r²SCAN run on CaHo3Ni4B16 (I4mm) finished: volume = 10 Å3/atom
r²SCAN run on hexagonal intermetallic TiIrGa (P-62m) finished: volume = 15 Å3/atom
r2SCAN+U run on monoclinic Li2MoF6 (lithium molybdenum fluoride) (P21/c) finished: volume = 11 Å3/atom [observed: Li2MoF6 (P42/mnm): volume 11.21 Å³/atom (diffraction)]
r2SCAN+rVV10 run on tetragonal HgCdGeTe4 (I-4) finished: volume = 33 Å3/atom
r²SCAN run on orthorhombic W2NiB2 (tungsten nickel boride) (Immm) finished: volume = 10 Å3/atom
r²SCAN run on CdSiSe2S (P42/mnm) finished: volume = 29 Å3/atom
r2SCAN+rVV10 run on CsGaSe2-mC16 (C2/c) finished: volume = 33 Å3/atom
r²SCAN run on tetragonal SrCaZr2O6 (strontium calcium zirconium oxide) (P42mc) finished: volume = 13 Å3/atom
r²SCAN run on orthorhombic intermetallic Y3Pt (Pnma) finished: volume = 28 Å3/atom
r²SCAN run on rhombohedral K2MgTa2O7 (potassium magnesium tantalum oxide) (R-3m) finished: volume = 19 Å3/atom
r²SCAN run on cubic MoH2 (molybdenum hydride) (Fm-3m) finished: volume = 7 Å3/atom
r²SCAN run on rhombohedral Na5BrCl4 (R-3m) finished: volume = 23 Å3/atom